DFT results

crystal & symmetry & system & theory & result & lab value \\
\hline
Bi$_{3}$AuPt & P2$_{1}$/m, No. 11 & - & r2SCAN & lowest optical phonon at the zone centre (negative if imaginary) 26.26 cm⁻¹ & - \\
GaNiSrGe$_{2}$ & I4mm, No. 107 & - & r2SCAN+rVV10 & energy of formation -0.50 eV/atom & - \\
Pb$_{3}$SnC$_{2}$Ge$_{2}$ & Pmm2, No. 25 & +0.8% isotropic strain within the (001) plane & LDA & density of states within about 0.2 eV of the Fermi level 0.265 states/eV per atom & - \\
Ga$_{5}$PAs$_{3}$Sb & R3m, No. 160 & - & PBEsol & lattice constant a 4.037 Å; lattice constant c 49.47 Å; density 5.181 g/cm³; mean distance to the nearest neighbour 2.441 Å; shortest distance from As to its first shell of neighbours 2.433 Å; longest distance from As to its first shell of neighbours 2.466 Å & - \\
alpha-AlLiO$_{2}$ & - & - & PET-MAD-S 1.6 (machine-learned potential) & volume 8.0 Å³/atom & AlLiO2 (P41212): volume = 10.43 Å³/atom (345 K, diffraction) \\
Y$_{2}$Ge$_{2}$O$_{7}$ & C2/m, No. 12 & biaxially strained by +2% in the (001) plane, cell otherwise fixed & CHGNet 0.3.0+D3(BJ) (machine-learned potential) & energy relative to the unstrained cell 9.170 meV/atom; mean in-plane stress, positive in tension 4.978 GPa & - \\
Cr$_{3}$Ta$_{4}$ & P6/mmm, No. 191 & +3.6% uniaxial deformation along [0001] & PET-OMat-S (machine-learned potential) & volume 15.8 Å³/atom & - \\
Pt$_{2}$PbSrBa$_{2}$O$_{6}$ & Cm, No. 8 & -1.6% isotropic strain within the (010) plane & HSE06 & lowest optical phonon at the zone centre (negative if imaginary) 21.77 cm⁻¹ & - \\
AgBa$_{2}$N & R3m, No. 160 & - & PET-OMat-S (machine-learned potential) & volume 30.2 Å³/atom & - \\
Al$_{2}$GaAs$_{3}$ & I-4m2, No. 119 & +1% uniaxial deformation along [001] & PBE0 & calculated band gap 2.71 eV & - \\
NiTe$_{2}$ & Pa-3, No. 205 & - & r2SCAN & bulk modulus 82 GPa & NiTe2 (P-3m1): bulk modulus = 53.3 GPa (synchrotron powder XRD at room temperature) \\
LiRbSe & P4/nmm, No. 129 & - & PBEsol & volume 25.9 Å³/atom & - \\
Co$_{5}$Mo & P-62m, No. 189 & - & optB88-vdW & volume 11.2 Å³/atom & - \\
Pt$_{3}$ZrB & Pm-3m, No. 221 & - & optB88-vdW & density of states within about 0.2 eV of the Fermi level 0.900 states/eV per atom & - \\
WYMgSrO$_{6}$ & Cm, No. 8 & in the CaMgYWO$_{6}$ lattice & LDA & density of states within about 0.2 eV of the Fermi level 0.514 states/eV per atom & - \\
C$_{2}$H$_{3}$AuClN & P2$_{1}$/m, No. 11 & - & HSE06+D3(BJ) & calculated band gap 4.58 eV & - \\